Formula; Space group; Case; Theory; Remark; Ionization potential [eV]; expt.
α-germanium(II) selenide; Pnma, No. 62; atomically thin sheet, 1 layer; LDA; -; 4.88; GeSe (orthorhombic layered, Pnma): ionisation energy 5.48 eV (XPS)
Bi2Sb2SeTe5; P2/m, No. 10; atomically thin sheet, 2 layers; PBE+D3(BJ); -; 4.88; -
Sr2ZrTiO6; I4/m; (100) surface, 8.5 Å film; GGA-PBE; -; 5.95; -
CGe2Si (11-20) surface; R3m, No. 160; 3.5 Å film; GGA-PBEsol; -; 4.77; -
Al2LiNaSe4 (010) surface; C222_1, No. 20; 9.6 Å film; r²SCAN+rVV10; -; 4.79; -
wurtzite aluminium nitride (10-10) surface; -; 10.8 Å film; GGA-PBEsol; -; 5.72; AlN (P63mc): ionisation energy 9.5 eV (air-exposed epitaxial film, unchanged after sputter and anneal, synchrotron ARUPS)
lutetium sesquioxide (0001) surface; P-3m1, No. 164; 11.3 Å film; GGA-PBEsol; -; 6.72; -
yttrium oxide iodide; P4/nmm, No. 129; atomically thin sheet, 1 layer; PBE0@PBE; -; 7.25; -
InBNP; P3m1; (11-20) surface, 5.1 Å film; r²SCAN; -; 5.10; -
ilmenite cadmium metatitanate (10-11) surface; R-3, No. 148; 8.7 Å film; GGA-PBEsol; -; 6.22; -
chalcopyrite ZnSnP2; I-42d; (110) surface, 7.9 Å film; HSE06@PBE; -; 5.59; ZnSnP2 (I-42d): ionisation energy 5.2 eV
Ga2SeTe; R3m, No. 160; atomically thin sheet, 2 layers; LDA; doubtful; 5.44; -
silicon(IV) oxide; -; (100) slab, about 8 Å thick, with S for the outermost O; LDA; -; 6.73; -
CaF4Mg (010) surface; Cmmm, No. 65; 10.7 Å film; GGA-PBEsol; -; 8.02; -
WTe2; R3m; sheet, 2 layers; GGA-PBE; doubtful; 4.68; -
baddeleyite titanium(IV) oxide (001) surface; -; 5.0 Å film; GGA-PBE; -; 7.43; TiO2 (P42/mnm): ionisation energy 7.36 eV (single crystal, (001) face, photoelectron spectroscopy)
Ge4S3Se5 (100) surface; C2, No. 5; 5.1 Å film; PBE0@PBE; -; 6.79; -
BaO2Sr; -; (11-20) slab, about 8 Å thick ({110} on the underlying cubic axes), with Mg for the outermost Ba; GGA-PBE; -; 3.79; -
rock-salt silver monochloride (001) surface; -; 10.9 Å film; r²SCAN; -; 5.76; AgCl (Fm-3m): ionisation energy 6 eV (photoemission threshold)
AuCuI2; P3m1; (11-20) surface, 6.7 Å film; GGA-PBE; -; 5.22; -
As4Sr3 (010) surface; Fdd2, No. 43; 8.9 Å film; WC; -; 3.27; -
Nb2S5 (100) surface; C2, No. 5; 11.7 Å film; r²SCAN; -; 6.47; -
hafnium(IV) oxide (100) surface; Pca2_1, No. 29; 5.3 Å film; GGA-PBE; -; 7.22; -
Na2NbO6Ta (11-20) surface; R-3, No. 148; 5.5 Å film; GGA-PBE; -; 6.02; -